Calculated properties

Compound & Symmetry & Theory & V/N [A^3/atom] & measured \\
\hline
BiCuP2Se6 & P-31c & r2SCAN+rVV10 & 24.6 & volume 24.57 Å³/atom (293 K, diffraction) \\